{"compound": "CrBr3", "space_group": "R-3", "system": "-1.5% biaxial strain in the (0001) plane", "method": "PBE0", "net moment [μB per atom]": 0.8, "measured": "unstrained CrBr3 (R-3): saturation moment per atom = 0.75 μB"}
{"compound": "cubic perovskite BaSnO₃", "system": "-1.5% uniaxial strain along [001], other dimensions held", "method": "DFT (PBE)", "mean electron mass [electron masses]": 0.14, "measured": "BaSnO3 (cubic perovskite, Pm-3m): electron mass = 0.19 m_e (doped, film, 300 K, FTIR free carrier absorption with Hall carrier concentration)"}
{"compound": "HfZrC2", "space_group": "P4/mmm", "system": "-1.5% uniaxial strain along [100]", "method": "DFT-LDA", "volume [Å³ per atom]": 12}
{"compound": "Si4 Ti1 Zr1", "space_group": "Amm2", "system": "+3% biaxial strain in the (001) plane", "method": "DFT (r2SCAN)", "density of states within about 0.2 eV of the Fermi level [states/eV per atom]": 0.248}
{"compound": "B2 Si1 Ti3", "space_group": "P6₃/mmc", "system": "+0.8% biaxial strain in the (0001) plane", "method": "DFT (PBE)", "volume [Å³ per atom]": 13}
{"compound": "elpasolite Cs₂LiLaBr₆", "space_group": "Fm3̄m", "method": "DFT (PBEsol)", "volume [Å³ per atom]": 35}
{"compound": "Ge1 Si1 Sn2", "space_group": "Pm", "system": "+2.4% shear strain between [010] and [100]", "method": "DFT (PBE)", "mean distance to the nearest neighbour [Å]": 2.548, "shortest distance from Sn to its first shell of neighbours [Å]": 2.616, "longest distance from Sn to its first shell of neighbours [Å]": 2.893}
{"compound": "Cr1 F7 Fe1 Li2", "space_group": "Imm2", "method": "PBE+U", "net moment [μB per atom]": 0.1}